First-principles data

crystal; space group; case; method; remark; result; observed
CeSnO4; P4/nmm; 2 + 2 superlattice; MS-PBEl; -; volume 12.3 Å³/atom; -
SrCuO2; Cmcm; -; PBEsol+DMFT; -; "largest lasting moment of a d shell in the paramagnet 0.794 μB; largest instantaneous moment of a d shell 0.922 μB"; -
hafnium zirconium zinc nitride HfZrZnN; Amm2, no. 38; 1/1 SL; r2SCAN+SOC; doubtful: it includes the strain energy of another functional's geometry; formation energy -1.12 eV/atom; -
rubidium aluminum gallium sulfide Rb2AlGaS4; Pm, no. 6; 2/2 SL; r2SCAN meta-GGA; doubtful; hole mass (harmonic mean over directions) 2.444 m_e; -
TiGaRuIr; F-43m; 1 + 1 superlattice; vdW-DF2; doubtful: it includes the strain energy of another functional's geometry; formation energy -0.60 eV/atom; -
Ti6AlSn intermetallic; P-6m2, no. 187; 1/1 SL; rSCAN; -; density of states within about 0.4 eV of the Fermi level 0.984 states/eV per atom; -
Ti2CuZn3 intermetallic; R-3m, no. 166; -; DFT-LDA; doubtful: it includes the strain energy of another functional's geometry; formation energy -0.17 eV/atom; -
YCu3P2; P-3m1; -; SCAN+rVV10; -; density of states within about 0.4 eV of the Fermi level 0.087 states/eV per atom; -
TaNbV2Cr2 intermetallic; Imm2, no. 44; 1/1 SL; PBEsol+DMFT; -; "largest lasting moment of a d shell in the paramagnet 0.066 μB; largest instantaneous moment of a d shell 1.988 μB; mass enhancement of the quasiparticles 1.203"; -
CaFeRuNi3 intermetallic; P6/mmm, no. 191; 2/2 SL; PBEsol+DMFT; -; "largest lasting moment of a d shell in the paramagnet 2.456 μB; largest instantaneous moment of a d shell 2.664 μB"; -
Sr2FeRuO6; Fm-3m; -; DFT-LDA; -; net magnetic moment 0.60 μB/atom; -
Sr2SiGeO6; Pmma, no. 51; 2/2 SL; SCAN; -; mean electron effective mass 0.27 m_e; -
manganese nickel nitride MnNiN; P2/m, no. 10; 1/1 SL; DFT (PBEsol); -; "mean distance from Mn to its 3 nearest neighbours 1.869 Å; mean distance from Ni to its 3 nearest neighbours 1.945 Å"; -
half-Heusler TmPdSb; -; -; DFT (PBEsol); -; formation energy -0.96 eV/atom; -
RbCuC2; P42/mmc; -; HSE06 hybrid DFT; doubtful; hole mass (harmonic mean over directions) 1.224 m_e; -
Pt4CoNi; P4/mmm; 1 + 1 superlattice; PBEsol+DMFT; -; "largest lasting moment of a d shell in the paramagnet 1.305 μB; largest instantaneous moment of a d shell 1.792 μB; mass enhancement of the quasiparticles 2.077"; -
Pt2Al; I4/mmm; -; r2SCAN meta-GGA; -; "density of states within about 0.4 eV of the Fermi level 0.331 states/eV per atom; shear modulus (Hill average) 65.55 GPa; Young's modulus (Hill average) 178.8 GPa; elastic constant C11 350.0 GPa; elastic constant C12 120.2 GPa; elastic constant C13 190.6 GPa"; -
scandium boride Sc2B; Fd-3m, no. 227; -; DFT (PBEsol); -; calculated band gap 0.00 eV; -
Pt4NiCu3 intermetallic; P4/mmm, no. 123; -; DFT-LDA; -; "density of states within about 0.4 eV of the Fermi level 1.070 states/eV per atom; spin polarisation near the Fermi level -10.95 %; largest spin moment on one atom 0.651 μB; magnetocrystalline anisotropy (positive for an easy axis) -0.108 meV/atom; magnetocrystalline anisotropy per volume (positive for an easy axis) -1.346 MJ/m³; orbital moment of the most magnetic element 0.019 μB"; -
VPdPt4 intermetallic; C2/m, no. 12; -; r2SCAN meta-GGA; -; density of states within about 0.4 eV of the Fermi level 1.030 states/eV per atom; -
Ti2Pt intermetallic; I4/mmm, no. 139; -; DFT (PBEsol); -; elastic Debye temperature 369.8 K; -
3C-carborundum; F-43m, no. 216; -; GLLB-SC; -; hole mass (harmonic mean over directions) 0.509 m_e; hole mass = 0.45 m_e (3C)
Mn2CoIrPt4 intermetallic; P4/mmm, no. 123; 1/1 SL; WC; -; net magnetic moment 1.03 μB/atom; -
ZrTiCl4Br4; P-1, no. 2; 2/2 SL; r2SCAN+D3(BJ); doubtful; hole mass (harmonic mean over directions) 1.459 m_e; -
Ti3TlN; Pm-3m; -; r2SCAN meta-GGA; -; "density 8.140 g/cm³; mean distance to the nearest neighbour 2.271 Å; lattice constant a 4.195 Å; mean distance from Tl to its 12 nearest neighbours 2.967 Å"; a = 4.191 Å (powder)
MnAg4ZnAl2; P4/mmm; -; DFT (PBEsol); -; net magnetic moment 0.44 μB/atom; -
FeNi4; I4/m; -; SevenNet-l3i5 (machine-learned potential); -; volume 10.9 Å³/atom; -
hafnium vanadium nickel germanide HfVNi2Ge2; Pmm2, no. 25; 1/1 SL; r2SCAN meta-GGA; -; volume 14.4 Å³/atom; -
Hf2Ta2WRu intermetallic; P4/mmm, no. 123; 1/1 SL; WC; -; calculated band gap 0.00 eV; -
AgCuGa2Se2Te2; C2, no. 5; -; mBJ; -; mean electron effective mass 0.14 m_e; -
rutile titanium(IV) oxide; P4_2/mnm, no. 136; -; DD-RSH-CAM+SOC; -; calculated band gap 4.25 eV; band gap = 3.0 eV (rutile)
Li2Au2Ni intermetallic; Pmmn, no. 59; 2/2 SL; BEEF-vdW; doubtful: it includes the strain energy of another functional's geometry; formation energy -0.23 eV/atom; -